{"formula": "Hg5O4Br2", "sg": "Ibam, no. 72", "case": "neutral V_Hg (site 2 of 3), 44 atoms per supercell", "xc": "HSE06", "calculated largest energy gap near the Fermi level [eV]": 1.291, "calculated occupied-unoccupied gap [eV]": 0.000}
{"formula": "HgZn5Se2Te4", "sg": "P3", "case": "neutral Zn vacancy (next to 1 Se and 3 Te), 36-atom cell", "xc": "HSE06", "calculated largest energy gap near the Fermi level [eV]": 1.328, "calculated occupied-unoccupied gap [eV]": 0.000}
{"formula": "Ga6P2As3Sb", "sg": "Pmm2", "xc": "HSE06", "calculated largest energy gap near the Fermi level [eV]": 1.152, "calculated occupied-unoccupied gap [eV]": 1.152}
{"formula": "ZnIr2Te4", "sg": "I4_1/amd, no. 141", "case": "In_Zn, site fraction 1/4", "xc": "HSE06", "calculated largest energy gap near the Fermi level [eV]": 0.753, "calculated occupied-unoccupied gap [eV]": 0.000}
{"formula": "Ga3Al5P5Sb3", "sg": "Pmm2, no. 25", "xc": "N12-SX", "calculated largest energy gap near the Fermi level [eV]": 1.407, "calculated occupied-unoccupied gap [eV]": 1.407}
{"formula": "Cs2UO4", "sg": "Cmmm", "case": "neutral O vacancy (4-fold site), 28-atom cell", "xc": "HSE06", "calculated largest energy gap near the Fermi level [eV]": 1.345, "calculated occupied-unoccupied gap [eV]": 0.165, "total magnetic moment per cell [Bohr magnetons]": 2, "max. atomic spin moment ms [Bohr magnetons]": 0.529}
{"formula": "HfTiS2Se2", "sg": "P3m1, no. 156", "case": "N_S (site 2 of 4), site fraction 1/12", "xc": "HSE06+D3(BJ)", "calculated largest energy gap near the Fermi level [eV]": 0.384, "calculated occupied-unoccupied gap [eV]": 0.000}
{"formula": "Cs3RhF6", "sg": "R-3, no. 148", "xc": "HSE06", "calculated largest energy gap near the Fermi level [eV]": 4.728, "calculated occupied-unoccupied gap [eV]": 4.728}
{"formula": "Sr2Zr3O8", "sg": "C2/m, no. 12", "case": "Hf_Zr (site 2 of 2), site fraction 1/6", "xc": "PBEsol", "calculated largest energy gap near the Fermi level [eV]": 3.884, "calculated occupied-unoccupied gap [eV]": 3.884}
{"formula": "Cs2InF5", "sg": "P4/mmm, no. 123", "case": "neutral V_F (5-fold site), 32 atoms per supercell", "xc": "GW (G0W0 from r²SCAN)", "calculated largest energy gap near the Fermi level [eV]": 3.927, "calculated occupied-unoccupied gap [eV]": 3.698}
{"formula": "TiSnS4", "sg": "P-3m1, no. 164", "xc": "HSE12s", "calculated largest energy gap near the Fermi level [eV]": 1.167, "calculated occupied-unoccupied gap [eV]": 1.167}
{"formula": "RuPS", "sg": "P2_1/c, no. 14", "case": "Te_S, site fraction 1/12", "xc": "HSE06", "calculated largest energy gap near the Fermi level [eV]": 1.211, "calculated occupied-unoccupied gap [eV]": 1.211}
{"formula": "CsGaSe2", "sg": "C2/c, no. 15", "case": "Bi_Se, site fraction 1/16", "xc": "HSE06", "calculated largest energy gap near the Fermi level [eV]": 1.421, "calculated occupied-unoccupied gap [eV]": 1.421, "total magnetic moment per cell [Bohr magnetons]": 1, "max. atomic spin moment ms [Bohr magnetons]": 0.348}
{"formula": "MgCd2Zn4S7", "sg": "Cm, no. 8", "case": "Cl_S (site 6 of 7), site fraction 1/14", "xc": "HSE06", "calculated largest energy gap near the Fermi level [eV]": 2.294, "calculated occupied-unoccupied gap [eV]": 0.000}
{"formula": "zinc-blende CdS", "xc": "HSE06", "calculated largest energy gap near the Fermi level [eV]": 2.131, "calculated occupied-unoccupied gap [eV]": 2.131, "experiment": "band gap 2.41 eV (cubic)"}
{"formula": "BaTiO3", "sg": "Pm, no. 6", "xc": "r2SCAN", "remark": "doubtful: the cell isn't fully relaxed", "calculated largest energy gap near the Fermi level [eV]": 2.424, "calculated occupied-unoccupied gap [eV]": 2.424, "experiment": "BaTiO3 (tetragonal, P4mm): band gap 3.3 eV"}
{"formula": "Cd6ZnS2Se5", "sg": "R3m, no. 160", "case": "neutral V_Cd (site 1 of 6), 42 atoms per supercell", "xc": "PBE0", "remark": "doubtful: the run may have ended in a false, metastable or unconverged electronic or spin state", "calculated largest energy gap near the Fermi level [eV]": 1.099, "total magnetic moment per cell [Bohr magnetons]": 0.000, "max. atomic spin moment ms [Bohr magnetons]": 0.074}
{"formula": "YSc4GaN6", "sg": "P2/m, no. 10", "case": "neutral V_N (site 3 of 4), 24 atoms per supercell", "xc": "r2SCAN", "calculated largest energy gap near the Fermi level [eV]": 0.251, "calculated occupied-unoccupied gap [eV]": 0.000}
{"formula": "HgZn3SeTe3", "sg": "Amm2, no. 38", "xc": "HISS", "calculated largest energy gap near the Fermi level [eV]": 1.202, "calculated occupied-unoccupied gap [eV]": 1.202}
{"formula": "Ba2ZnAsSb", "sg": "P2_1/m, no. 11", "case": "neutral V_As, 30 atoms per supercell", "xc": "HSE06", "calculated largest energy gap near the Fermi level [eV]": 1.000, "calculated occupied-unoccupied gap [eV]": 0.000}
{"formula": "stannite-type Cu2ZnSnS4", "case": "Mn_Cu, site fraction 1/8", "xc": "sX-LDA", "remark": "doubtful: the moment doesn't fit the electron count, so bands are partly filled on this k-mesh", "calculated largest energy gap near the Fermi level [eV]": 1.009, "calculated occupied-unoccupied gap [eV]": 0.000, "total magnetic moment per cell [Bohr magnetons]": 4.751, "max. atomic spin moment ms [Bohr magnetons]": 4.641}
{"formula": "Ba2LaRuO6", "sg": "P-1, no. 2", "xc": "HSE06", "remark": "not the ground state", "calculated largest energy gap near the Fermi level [eV]": 2.205, "calculated occupied-unoccupied gap [eV]": 2.205, "max. atomic spin moment ms [Bohr magnetons]": 1.886, "experiment": "ordered moment 1.96 μB (powder, for Ru, neutron diffraction)"}
{"formula": "SrZrO3", "sg": "Pnma, no. 62", "case": "Ta_Zr, site fraction 1/8", "xc": "HSE06", "calculated largest energy gap near the Fermi level [eV]": 5.024, "calculated occupied-unoccupied gap [eV]": 0.000}
{"formula": "Pb7SSe5Te", "sg": "Cm", "xc": "HSE06", "calculated largest energy gap near the Fermi level [eV]": 0.812, "calculated occupied-unoccupied gap [eV]": 0.812}
{"formula": "MgCN2", "sg": "R-3m, no. 166", "case": "Ni_Mg, site fraction 1/16", "xc": "r²SCAN+rVV10", "calculated largest energy gap near the Fermi level [eV]": 2.577, "calculated occupied-unoccupied gap [eV]": 2.577}
{"formula": "Pb2VO2F5", "sg": "P-1, no. 2", "case": "Ag_Pb (site 1 of 2), site fraction 1/8", "xc": "HISS", "remark": "doubtful", "calculated largest energy gap near the Fermi level [eV]": 2.509}
{"formula": "YAlO2S", "sg": "P4mm, no. 99", "case": "neutral V_S, 40 atoms per supercell", "xc": "sX-LDA", "calculated largest energy gap near the Fermi level [eV]": 2.013, "calculated occupied-unoccupied gap [eV]": 2.013}
{"formula": "Ga8N7P", "sg": "Cm, no. 8", "xc": "HSE06", "calculated largest energy gap near the Fermi level [eV]": 1.843, "calculated occupied-unoccupied gap [eV]": 1.843}
{"formula": "CsClF2", "sg": "C2/m, no. 12", "xc": "PBE0", "calculated largest energy gap near the Fermi level [eV]": 6.356, "calculated occupied-unoccupied gap [eV]": 6.356}
{"formula": "Sn3GeSi2N8", "sg": "R3m, no. 160", "case": "neutral Sn_Si (4-fold site), 28 atoms per supercell", "xc": "PBE0", "calculated largest energy gap near the Fermi level [eV]": 3.165, "calculated occupied-unoccupied gap [eV]": 3.165}
{"formula": "InAsS4", "sg": "I-4, no. 82", "case": "Zn_In, site fraction 1/5", "xc": "DD-RSH-CAM", "remark": "doubtful: the cells may be in different spin or electronic states, so their differences needn't come from the stated change", "calculated largest energy gap near the Fermi level [eV]": 2.983, "calculated occupied-unoccupied gap [eV]": 0.000, "total magnetic moment per cell [Bohr magnetons]": 0.500, "max. atomic spin moment ms [Bohr magnetons]": 0.044}
{"formula": "Na2LaSbTe4", "sg": "P2/m", "case": "neutral La-on-Sb antisite, 32-atom cell", "xc": "DD-r²SCANH", "calculated largest energy gap near the Fermi level [eV]": 2.022, "calculated occupied-unoccupied gap [eV]": 2.022}